First-principles data

a Pourbaix diagram (r2SCAN, with tabulated energies of ions and oxides) run on Mo3CuSe3 in P63/m, #176 finished: share of its atoms other than O and H that dissolve or leave as gas at pH 0 and 0 V = 26 %, volume of the solids with oxygen that it turns into at pH 0 and 0 V, over its own = 0.0, driving force to decompose in water at pH 0 and 0 V = 0.49 eV per atom
a Pourbaix diagram (r2SCAN, with tabulated energies of ions and oxides) run on TlMo6Se8 in R-3 finished: share of its atoms other than O and H that dissolve or leave as gas at pH 0 and 0 V = 20 %, volume of the solids with oxygen that it turns into at pH 0 and 0 V, over its own = 0.0, driving force to decompose in water at pH 0 and 0 V = 0.26 eV per atom
a Pourbaix diagram (r2SCAN, with tabulated energies of ions and oxides) run on lead molybdenum sulfide Chevrel phase finished: share of its atoms other than O and H that dissolve or leave as gas at pH 0 and 0 V = 20 %, volume of the solids with oxygen that it turns into at pH 0 and 0 V, over its own = 0.0, driving force to decompose in water at pH 0 and 0 V = 0.26 eV per atom